Computed values

We ran PBEsol+DMFT on a VCrFeSi(110) slab (F-43m) (film thickness 6.0 Å) and found that its calculated bandgap is 0.00 eV. We ran HSE on RbGeSbBr6 (P312) and found that its calculated bandgap is 3.41 eV. When a SrRh2Zn(10-10) slab (R-3m) (film thickness 7.6 Å) is calculated with HSE, the calculated bandgap is 0.00 eV. We ran HSE12 on MgGeN2 (P2_1/c) and found that its calculated bandgap is 4.28 eV. In experiments on MgGeN2 (Pna21), the band gap is 4.28 eV (film, optical transmittance). We ran HSE on the (101) surface of Rh4CoAl5 (P4/mmm) (11.6 Å film) and found that its calculated bandgap is 0.00 eV. When Ca2PtAu (P2_1/m) is calculated with MS0, the calculated bandgap is 0.00 eV. We ran HSE on Mo2GaC MAX phase and found that its calculated bandgap is 0.00 eV. Measurements on it find a band gap of 0 eV (MAX phase, a metal, no gap). We ran r²SCAN on a VIr5(100) slab (Cmmm) (film thickness 5.7 Å) and found that its calculated bandgap is 0.00 eV.